GGA-PBEsol gives WNb3C3 (space group R3m) a volume per atom of 11.9 Å^3/atom.
rVV10 predicts that PMCA CZTS (-1.2% biaxial strain in the (001) plane) has a volume per atom of 20.5 Å^3/atom. As measured, unstrained Cu2ZnSnS4 (I-4) has a volume of 20.02 Å³/atom (293 K, diffraction).